Calculated properties

Ba3Cd2Sb4 (C2/m) / r²SCAN / highest phonon frequency at q = 0 for the cell used in the calculation 176.6 cm⁻¹
cubic calcium scandate (Fd-3m, no. 227) / revM06 / calculated min. direct gap 7.881 eV
trigonal GaAl2Sb3 (P31m, no. 157) / r²SCAN / lowest zone-centre optic mode frequency (negative when imaginary) 48.23 cm⁻¹ / Tr(κL)/3 at 300 K 36.02 W/mK / κL perpendicular to c at 300 K 36.00 W/mK / κL,c(300 K) 36.06 W/mK / average lattice thermal conductivity of the isotopically pure crystal at 300 K 36.76 W/mK
monoclinic ScAgSSe (Cm, no. 8) / LDA / calculated band gap 0.65 eV
orthorhombic Ir2RhPt (Pmm2, no. 25) / PET-OMat-S (machine-learned potential) / bulk modulus B 286 GPa
fluorite-type platinum dialuminide, -2.4% uniaxial strain along [111] / HSE06 / lowest zone-centre optic mode frequency (negative when imaginary) 235.5 cm⁻¹
cubic MgScIrNi (F-43m, no. 216) / LDA / N(E) within ~0.2 eV of EF 0.340 states/eV per atom / ⟨vF⟩ 4.316 10⁵ m/s
tetragonal BeAg2I4 (I-42m, no. 121) / vdW-DF3-opt2 / mean atomic volume 33.5 Å³ per atom
tetragonal AgAlSiS4 (I-4, no. 82) / GGA-PBEsol / average electron effective mass 0.35 m₀
tetragonal tungsten digermanide (I4/mmm, no. 139), +1% uniaxial strain along [110] / BLYP / mean atomic volume 16.6 Å³ per atom
rhombohedral InPO2 (R-3m, no. 166) / GGA-PBEsol / θD from the mean sound velocity 428.9 K
cubic platinum pernitride (Pa-3, no. 205) / WC / calculated band gap 1.64 eV
Cs2BiOF5 (I4mm), on the lattice of Cs2SbOF5 / GW (G₀W₀@HSE06) / calculated band gap 5.68 eV
Cd2Zn2S3Se (R3m) / HSE06 / average electron effective mass 0.17 m₀
tetragonal Cs2ZrBr5I (I4mm, no. 107), -1.6% biaxial strain in the (100) plane / HSE06 / calculated band gap 3.30 eV
monoclinic Ba4PtP (P2/m, no. 10), -0.5% biaxial strain in the (010) plane / r²SCAN / longest P–neighbour distance in the first coordination sphere 3.174 Å
rhombohedral TaWMoP3 (R3, no. 146) / HSE06 / lowest zone-centre optic mode frequency (negative when imaginary) 158.2 cm⁻¹
hexagonal KLiS (P-6m2, no. 187) / r²SCAN (remark: doubtful) / hole effective mass (harmonic mean over directions) 1.213 m₀
Hf5Se (C2/m) / GAM / mean atomic volume 21.5 Å³ per atom
ScVN2 (R-3m) / r²SCAN / mean atomic volume 9.8 Å³ per atom
orthorhombic ordered ZnS0.2Te0.8 (Imm2, no. 44) / LDA / hole effective mass (harmonic mean over directions) 0.345 m₀
trigonal lithium indium telluride (P-3m1, no. 164) / r²SCAN / mean atomic volume 27.4 Å³ per atom
HfIr3 (Pm-3m) / LDA / mean atomic volume 14.8 Å³ per atom; vs experiment: volume = 15.23 Å³/atom (diffraction)
half-Heusler ZrIrSb / LDA / E_f -0.91 eV atom⁻¹
PbSi6C2Ge5 (R3m) / r²SCAN / N(E) within ~0.4 eV of EF 0.066 states/eV per atom
rhombohedral Ag2PbCdCl6 (R3, no. 146) / GGA-PBEsol / calculated band gap 2.44 eV
trigonal ScZrSnN (P-3m1, no. 164) / r2SCAN+SOC / mean atomic volume 17.1 Å³ per atom
monoclinic LiRuO3 (P21/m, no. 11) / TPSS (remark: doubtful: it includes the strain energy of another functional's geometry) / E_f -1.24 eV atom⁻¹
tetragonal Ag2Cu3Zn (P4/mmm, no. 123) / HISS+SOC / N(E) within ~0.2 eV of EF 0.238 states/eV per atom
NbRhAu (I4mm) / r²SCAN / E_f -0.36 eV atom⁻¹
tetragonal AgCuHgSnS4 (I-4, no. 82), +1% biaxial strain in the (100) plane / GGA-PBEsol / strain energy Es 0.728 meV per atom / avg. in-plane stress (+ = tension) 0.535 GPa
MgZn3Se4 (Pm) / WC / average electron effective mass 0.11 m₀